First-principles data

1. monoclinic C10H10F4N2Pt (space group C2/m, #12): optB88-vdW (remark: doubtful: it includes the strain energy of another functional's geometry) formation energy from the elements -0.4 eV per atom
2. tetragonal Ir5MnV4 (space group P4/mmm, #123): optB88-vdW theoretical band gap 0.0 eV
3. monoclinic TiPbGeO5 (space group C2/c, #15), at 4 GPa: DFT-LDA theoretical band gap 1.8 eV
4. trigonal ZnHg2Cd3S6 (space group P3m1, #156): DFT (PBEsol) K0 63 GPa
5. monoclinic B2S2O9 (space group C2, #5), at 6 GPa: HSE06+D3 theoretical band gap 9.6 eV
6. BaCd4GeSi2 (space group P4/mmm): SevenNet-0 (machine-learned potential) lowest optical phonon frequency at Γ (imaginary shown as negative) 43.37 1/cm
7. C8H4N2Se2 (space group P21/c), at 0.5 GPa: MN12-SX theoretical band gap 3.7 eV
8. cubic GeHfO3 (space group Pm-3m, #221): MS-PBEl (remark: doubtful) hole effective mass (harmonic mean over directions) 1.601 m_e
9. Ta7Cu6 (space group R-3m): ADP (force field) elastic tensor component C44 18.64 GPa, Voigt-Reuss-Hill Poisson ratio ν_VRH 0.406, longitudinal sound velocity vl (polycrystalline) 4.260 km/s, aggregate shear-wave velocity VS 1.692 km/s, Debye temperature derived from elastic moduli 228.2 K
10. hexagonal Xe (space group P6_3/mmc, #194), at 4 GPa: HISS (remark: doubtful: it includes the strain energy of another functional's geometry) enthalpy difference with respect to fcc 0.020 meV atom⁻¹
11. rhombohedral TaBiBa2O6 (space group R-3, #148): DFT (PBEsol) theoretical band gap 2.4 eV [experiment: TaBiBa2O6 (R-3): band gap 3.2 eV (film, 40 nm, optical absorption)]
12. trigonal Sn2PbTe3 (space group P-3m1, #164): GW (G0W0 from HSE06) theoretical direct gap Eg,dir 0.600 eV
13. cubic GaCdIr2 (space group Fm-3m, #225): DFT (PBEsol) (remark: doubtful) crystallographic density Dx 15.75 g/cm^3
14. orthorhombic Zn3Hg2MgTe6 (space group Pmm2, #25), at 2 GPa: r2SCAN meta-GGA me* 0.10 m_e
15. orthorhombic Nb2O5 (space group Pmma, #51), (001) biaxial strain, ε = -2%: r2SCAN meta-GGA maximum distance from O to its first-shell neighbors 2.168 Å, perpendicular strain ε⊥ along the (001) normal 1.283 %
16. trigonal MoTiNbS6 (space group P3m1, #156), (0001) biaxial strain, ε = +2%: r2SCAN+D3(BJ) strain energy Es 11.43 meV atom⁻¹, average of the two in-plane principal stresses (tension taken as positive) 4.766 GPa